Calculated properties

crystal, space group, functional, atomic volume [A^3/atom], lab value
hexagonal TmPt2B, "P6222, no. 180", DFT-r2SCAN, 15.9, -
cubic BiMg2O4, "Fd-3m, no. 227", DFT-r2SCAN, 12.3, -
hexagonal YV6Sn6, "P6/mmm, no. 191", r²SCAN+rVV10, 18.2, -
L10 MnGa, -, revTPSS, 12.9, -
triclinic K4Ni3O6, "P1, no. 1", r²SCAN+U, 16.2, -
orthorhombic dihydroxyaluminum sodium carbonate (NaAl(CO3)(OH)2), "Imma, no. 74", DFT-r2SCAN, 9.7, volume 9.84 Å³/atom (diffraction)
CrSb2, Pnnm, DFT-r2SCAN, 23.4, volume 22.59 Å³/atom (diffraction)
trigonal TlCrTe2, "P-3m1, no. 164", DFT-r2SCAN, 29.1, -
orthorhombic Li5ScCl8, "Cmmm, no. 65", DFT-r2SCAN, 19.7, -
rock-salt MgS, Fm-3m, r²SCAN+rVV10, 17.5, volume 17.61 Å³/atom (diffraction)
double perovskite Ba2CaTeO6, -, DFT-r2SCAN, 14.9, -
monoclinic SrY2F8, "C2/m, no. 12", DFT-r2SCAN, 13.2, -
orthorhombic KCu2S3, "Cmcm, no. 63", r²SCAN+rVV10, 20.3, -
orthorhombic Ba2AlSbS5, "Pnma, no. 62", r²SCAN+rVV10, 26.9, -
zinc-blende mercury selenide, "F-43m, no. 216", DFT-r2SCAN, 29.6, volume 28.07 Å³/atom (diffraction)
4H-barium manganite, -, DFT-HSE06, 12.6, BaMnO3 (R-3m): volume 12.93 Å³/atom (diffraction)